r2SCAN run on pyrite-type GeN2 finished: lattice thermal conductivity along the most conductive direction at 300 K (BTE, r2SCAN) = 77.26 W m-1 K-1
r2SCAN run on HgGa4As4Se (R3m) finished: lattice thermal conductivity along the most conductive direction at 300 K (BTE, r2SCAN) = 5.52 W m-1 K-1
r2SCAN run on alpha-cristobalite GeO2 (#92), temperature: 300, grain: 1 finished: lattice thermal conductivity along the most conductive direction at 300 K (BTE, r2SCAN) = 8.87 W m-1 K-1, average lattice thermal conductivity κ_L at 300 K without isotope scattering (Boltzmann transport equation, r2SCAN) = 6.66 W m-1 K-1, r2SCAN BTE 4ph share of heat-carrying phonon scattering at T = 300 K = 34.9 %, r2SCAN BTE mean free path Λ_50 at 50% thermal conductivity accumulation at 300 K = 14.8 nm, κ_L along a at 300 K (BTE, r2SCAN) = 5.44 W m-1 K-1, b-axis κ_l at T = 300 K obtained by solving the BTE with the r²SCAN functional = 5.44 W m-1 K-1 [measured: GeO2 (P42/mnm): thermal conductivity 52.9 W/(m K) (film, 1100 nm, along c, 300 K, time-domain thermoreflectance)]
r2SCAN run on orthorhombic Cd2S3Zn (#36), temperature: 300 finished: lattice thermal conductivity along the most conductive direction at 300 K (BTE, r2SCAN) = 9.45 W m-1 K-1, average lattice thermal conductivity κ_L at 300 K without isotope scattering (Boltzmann transport equation, r2SCAN) = 9.34 W m-1 K-1, r2SCAN BTE 4ph share of heat-carrying phonon scattering at T = 300 K = 21.5 %, r2SCAN BTE mean free path Λ_50 at 50% thermal conductivity accumulation at 300 K = 183.0 nm, κ_L along a at 300 K (BTE, r2SCAN) = 8.44 W m-1 K-1, b-axis κ_l at T = 300 K obtained by solving the BTE with the r²SCAN functional = 9.16 W m-1 K-1
r2SCAN run on tetragonal ordered BeTe0.6Se0.4 (#119) finished: lattice thermal conductivity along the most conductive direction at 300 K (BTE, r2SCAN) = 41.85 W m-1 K-1
r2SCAN run on CuCdGaS3 (C2221), temperature: 300 finished: lattice thermal conductivity along the most conductive direction at 300 K (BTE, r2SCAN) = 6.16 W m-1 K-1, average lattice thermal conductivity κ_L at 300 K without isotope scattering (Boltzmann transport equation, r2SCAN) = 5.48 W m-1 K-1, r2SCAN BTE 4ph share of heat-carrying phonon scattering at T = 300 K = 15.9 %, r2SCAN BTE mean free path Λ_50 at 50% thermal conductivity accumulation at 300 K = 146.2 nm, κ_L along a at 300 K (BTE, r2SCAN) = 4.13 W m-1 K-1, b-axis κ_l at T = 300 K obtained by solving the BTE with the r²SCAN functional = 5.93 W m-1 K-1
r²SCAN+rVV10 run on orthorhombic As6Ca5Ga2 (#55) finished: lattice thermal conductivity along the most conductive direction at 300 K (BTE, r2SCAN) = 4.11 W m-1 K-1
r2SCAN run on sodalite-type Al6Ca4O13 finished: lattice thermal conductivity along the most conductive direction at 300 K (BTE, r2SCAN) = 6.15 W m-1 K-1
r2SCAN run on tetragonal As4BeHgSi2 (#82) finished: lattice thermal conductivity along the most conductive direction at 300 K (BTE, r2SCAN) = 9.72 W m-1 K-1
r2SCAN run on LiAlO2 (P41212) finished: lattice thermal conductivity along the most conductive direction at 300 K (BTE, r2SCAN) = 21.59 W m-1 K-1
r2SCAN run on tetragonal ordered Ge0.25Si0.75 (#115) finished: lattice thermal conductivity along the most conductive direction at 300 K (BTE, r2SCAN) = 92.34 W m-1 K-1
r2SCAN run on Be4TeO7 (F-43m) finished: lattice thermal conductivity along the most conductive direction at 300 K (BTE, r2SCAN) = 68.00 W m-1 K-1
r2SCAN run on orthorhombic ordered Sr0.5Ca0.5Ga2O4 (#44) finished: lattice thermal conductivity along the most conductive direction at 300 K (BTE, r2SCAN) = 1.67 W m-1 K-1
r2SCAN run on Ca3Ti2O7 (Cmc21) finished: lattice thermal conductivity along the most conductive direction at 300 K (BTE, r2SCAN) = 3.62 W m-1 K-1
r2SCAN run on tetragonal ordered Mg0.25Cd0.25Zn0.5O (#121) finished: lattice thermal conductivity along the most conductive direction at 300 K (BTE, r2SCAN) = 15.38 W m-1 K-1
r2SCAN run on monoclinic O7PbTi3 (#11) finished: lattice thermal conductivity along the most conductive direction at 300 K (BTE, r2SCAN) = 4.14 W m-1 K-1
r2SCAN run on tetragonal Al2GeS (#122) finished: lattice thermal conductivity along the most conductive direction at 300 K (BTE, r2SCAN) = 17.42 W m-1 K-1, relative increase in r²SCAN κ_lat at T = 300 K on removing phonon-isotope scattering = 4.52 %
r2SCAN run on orthorhombic CaO4Sc2 (#62), temperature: 300 finished: lattice thermal conductivity along the most conductive direction at 300 K (BTE, r2SCAN) = 11.29 W m-1 K-1, average lattice thermal conductivity κ_L at 300 K without isotope scattering (Boltzmann transport equation, r2SCAN) = 7.01 W m-1 K-1, r2SCAN BTE 4ph share of heat-carrying phonon scattering at T = 300 K = 9.2 %, r2SCAN BTE mean free path Λ_50 at 50% thermal conductivity accumulation at 300 K = 19.2 nm, κ_L along a at 300 K (BTE, r2SCAN) = 4.88 W m-1 K-1, b-axis κ_l at T = 300 K obtained by solving the BTE with the r²SCAN functional = 11.29 W m-1 K-1
r2SCAN run on tetragonal AlCuGeS4 (#82) finished: lattice thermal conductivity along the most conductive direction at 300 K (BTE, r2SCAN) = 11.18 W m-1 K-1
r²SCAN+rVV10 run on AgCd2AlSe4 (I-42m) finished: lattice thermal conductivity along the most conductive direction at 300 K (BTE, r2SCAN) = 1.67 W m-1 K-1
r2SCAN run on dolomite-type B2MgO6Sn finished: lattice thermal conductivity along the most conductive direction at 300 K (BTE, r2SCAN) = 17.69 W m-1 K-1
r2SCAN run on SrZnB2O5 (C2) finished: lattice thermal conductivity along the most conductive direction at 300 K (BTE, r2SCAN) = 4.17 W m-1 K-1
r²SCAN+rVV10 run on orthorhombic BaHfS3 (#62) finished: lattice thermal conductivity along the most conductive direction at 300 K (BTE, r2SCAN) = 1.95 W m-1 K-1, Δκ_L/κ_L from natural to isotopically pure composition (r2SCAN+vdW, 300 K) = 0.78 %
r2SCAN run on dolomite-type B2CaO6Sn finished: lattice thermal conductivity along the most conductive direction at 300 K (BTE, r2SCAN) = 12.92 W m-1 K-1